- vacancy-ordered double perovskite Cs₂SnI₆: r2SCAN mass per unit volume 4.588 g/cm³, average distance from each atom to its closest neighbor 3.174 Å, a-axis lattice constant 11.84 Å, average Sn-site bond length (6 nearest neighbors) 2.885 Å [lab value: a = 11.628 Å (293 K, diffraction)]